Computed values

Formula & Symmetry & Method & Result & experiment \\
\hline
Heusler Mn2VAl & Fm-3m & GGA-PBE & unit cell dimension a 5.813 Å & a = 5.874 Å (L21, 298 K) \\
orthorhombic SnS & Pnma & GGA-PBEsol & formation energy -0.49 eV/atom & formation enthalpy -100 kJ/mol, or -0.5182 eV/atom (298 K) \\
hexagonal close-packed Ti & - & SCAN & single-crystal elastic constant C33 193 GPa; single-crystal elastic constant C44 49.7 GPa; single-crystal elastic constant C66 55.8 GPa & C33 180.7 GPa (single crystal), C44 46.7 GPa (single crystal, 300 K), C66 35.2 GPa (single crystal) \\
NaCl-type YbTe & - & r²SCAN & unit cell dimension a 6.274 Å & a = 6.353 Å (NaCl type) \\
cubic CrN & - & BLYP & atomic volume 9.2 Å³ per atom & volume 8.92 Å³/atom (diffraction) \\
Nd2Ti2O7 & P2_1 & r2SCAN+rVV10 & unit cell dimension a 7.663 Å; lattice constant b 5.472 Å; c lattice constant 13.030 Å; crystallographic angle β 98.53 ° & a = 7.675, b = 5.466, c = 13.005 Å (monoclinic layered perovskite, ceramic, X-ray diffraction, on the paper's own axes) \\
FeSi2 & Cmce & HSE06+D3 & unit cell dimension a 9.643 Å; lattice constant b 7.576 Å; c lattice constant 7.638 Å & a = 9.879, b = 7.799, c = 7.839 Å (on the paper's own axes) \\
RbInS2 & C2/c & LAK & unit cell dimension a 11.265 Å; lattice constant b 11.265 Å; c lattice constant 15.643 Å; crystallographic angle β 100.49 ° & a = 11.065, b = 11.064, c = 15.58 Å (single crystal, 153 K, single-crystal X-ray diffraction, on the paper's own axes) \\